Simulation summary

Within PBEsol, Rb2Au6SnPb (No. 160) is found to have an energy of formation of -0.11 eV/atom.
Within r2SCAN+rVV10, zinc germanium diphosphide (No. 31) is found to have a median energy of the optical transitions of 3.913 eV.
Within HSE06, IrNi6Au (No. 123) (constrained to the IrNi6Cu lattice) is found to have a calculated band gap of 0.00 eV.
Heusler NbCo2Al was studied in r2SCAN, where its density of states within about 0.2 eV of the Fermi level equals 0.210 states/eV per atom, its mean Fermi velocity equals 4.509 10⁵ m/s, its spin polarisation near the Fermi level equals 99.98 % and its largest spin moment on one atom equals 1.180 μB. Measurements on NbCo2Al (Fm-3m) find an ordered moment of 0.67 μB (for Co).
Bi2O2Se (I4/mmm) (+0.75% shear strain between [001] and [100]) was studied in LDA (VWN) (remark: doubtful), where its hole mass (harmonic mean over directions) equals 0.465 m_e. In the lab, unstrained Bi2O2Se (I4/mmm) shows a hole mass of 2.41 m_e (single crystal, longitudinal, ARPES).
lithium metatantalate (No. 62) (under 12 GPa pressure) was studied in TASK, where its calculated smallest direct gap equals 4.273 eV. Measurements on LiTaO3 (R3c) at ambient pressure find a smallest direct gap of 4.9 eV (298 K).
SrSc2S3O (No. 36) ((001) biaxial strain, ε_∥ = +2.25%, ε_⊥ = 0) was studied in PBEsol, where its calculated smallest direct gap equals 1.230 eV.
Within PBEsol, Bi2Se3 (R-3m) is found to have an energy of formation of 0.01 eV/atom. In the lab, it shows a formation enthalpy of -33.5 kcal/mol, or -0.291 eV/atom (298 K, high-temperature calorimetry).
Within r2SCAN, KAsSn2O6 (No. 38) (under 6 GPa pressure) is found to have a volume of 12.9 Å³/atom.
BaSbO3 (No. 12) was studied in mTASK (remark: doubtful), where its mean electron mass equals 0.26 m_e.
Hf2ZrSiO8 (No. 6) was studied in PBEsol, where its calculated band gap equals 3.83 eV.
Cd3Hg2ZnSe6 (No. 156) was studied in MACE-MPA-0 (machine-learned potential), where its lowest optical phonon at the zone centre (negative if imaginary) equals 17.91 cm⁻¹.